DFT results

N2ScZr in I41/amd, tetragonal was studied in revTPSS, where its formation enthalpy equals -2.00 eV/atom.

scandium vanadate in Cmcm, orthorhombic was studied in r2SCAN, where its volume per atom equals 13.0 Å³/atom. Measurements on ScVO4 (I41/amd) find a volume of 11.72 Å³/atom (diffraction).

Within r2SCAN, Ga16Ir7Lu6 in Fm-3m, cubic is found to have an energy above the convex hull of competing phases of 72 meV atom⁻¹.

Within r2SCAN, SrRuO4 in I41/a is found to have a maximum local magnetic moment of 0.80 Bohr magnetons, a magnetic polarization J of 0.00 T and an energy gain of the FM state over the most stable alternative spin configuration of -9 meV per magnetic atom.

Within r2SCAN, a dicobalt germanide(2 1 0) slab in Pnma, orthorhombic is found to have a specific surface energy of 1.41 J/m^2.

an orthorhombic O5Sm2Ti(2 1 0) slab (against: GaAs) was studied in HSE06, as a correction to r²SCAN (remark: 4f levels left out), where its IP (HSE06) equals 7.16 eV and its electron affinity χ calculated with HSE06 equals 1.90 eV.

Within r²SCAN+rVV10, C4CsCuPt in Cmme, orthorhombic is found to have a formation enthalpy of -0.06 eV/atom.

a thorium oxysulfide(1 1 1) slab in P213, cubic was studied in r²SCAN+rVV10, where its specific surface energy equals 0.98 J/m^2.

Within r2SCAN, Hf2InOs4Sb in P4/mmm, tetragonal is found to have a magnetic moment per atom of 0.00 μB/atom.

ordered Mg2PI0.5Br0.5 in I-4, tetragonal was studied in r²SCAN+rVV10, where its volume per atom equals 28.2 Å³/atom.

Within r2SCAN, AlScZr2 in I4/mmm, tetragonal is found to have a maximum local magnetic moment of 0.24 Bohr magnetons, a magnetic polarization J of 0.00 T, a Fermi-level spin polarization magnitude of 0.00 % and an energy gain of the FM state over the most stable alternative spin configuration of -9 meV per magnetic atom.

Within r2SCAN, KVO3·H2O in Pna21, orthorhombic is found to have a formation enthalpy of -1.97 eV/atom.